Ca₂CdTe₃ (Immm, no. 71) by r2SCAN meta-GGA => hole conductivity effective mass (directional harmonic mean) 0.388 m_e, Voigt–Reuss–Hill shear modulus 22.84 GPa, Hill-averaged Young's modulus 58.30 GPa, Hill-averaged Poisson ratio 0.276, longitudinal wave velocity of the polycrystalline aggregate 3.811 km s⁻¹
Sr₂Ca₂AsBiO (I4mm, no. 107), biaxially strained by -3% in the (110) plane by r2SCAN meta-GGA (remark: doubtful) => hole conductivity effective mass (directional harmonic mean) 0.356 m_e
LaHfNO₂ (Pmma, no. 51) by r2SCAN+rVV10 => hole conductivity effective mass (directional harmonic mean) 0.630 m_e
TlGaF₆ (R3̄, no. 148), biaxially strained by -1.5% in the (0001) plane by TASK (remark: doubtful) => hole conductivity effective mass (directional harmonic mean) 3.098 m_e
C₅H₅ClIAs (P2₁/m, no. 11), pressure: 1 GPa by PBEsol+D3(BJ) (remark: doubtful) => hole conductivity effective mass (directional harmonic mean) 2.709 m_e
C₂H₂BClF₃N (P1̄, no. 2), pressure: 1 GPa by r2SCAN+D3(BJ) (remark: doubtful: two programs disagree under rVV10) => hole conductivity effective mass (directional harmonic mean) 4.370 m_e
ordered SrHf₀.₅Ti₀.₅O₃ (I4/m, no. 87) by HSE06 hybrid DFT (remark: doubtful) => hole conductivity effective mass (directional harmonic mean) 1.630 m_e
C6H18AlCl3N2 (Pnma), +1% uniaxial strain along [100] by rVV10 (remark: doubtful) => hole conductivity effective mass (directional harmonic mean) 2.950 m_e
beta-FeSi₂ by OFR2 => hole conductivity effective mass (directional harmonic mean) 0.257 m_e [experimental value: hole mass = 0.9 m_e (multi-band fit to Udono's measured conductivity)]
Ag5InF8 (C2/m) by r2SCAN meta-GGA (remark: doubtful) => hole conductivity effective mass (directional harmonic mean) 5.822 m_e
InB₃N₄ (Amm2, no. 38), biaxially strained by -0.75% in the (010) plane by r2SCAN meta-GGA => hole conductivity effective mass (directional harmonic mean) 0.579 m_e, strain energy 1.937 meV per atom, average in-plane stress (σxx + σyy)/2 (tensile > 0) -3.961 GPa
ordered TiSi₀.₅Ge₀.₅O₄ (Pmma, no. 51), in the Sn₂SiGeO₈ lattice by N12 => hole conductivity effective mass (directional harmonic mean) 1.898 m_e